Computed values

crystal, space group, system, lab value, method, theoretical band gap [eV]
TiP-type ZrAs, P63/mmc, "+3.6% biaxial strain in the (0001) plane, other dimensions held", "unstrained ZrAs (P63/mmc): band gap 0 eV (metallic, no gap)", PBEsol, 0.00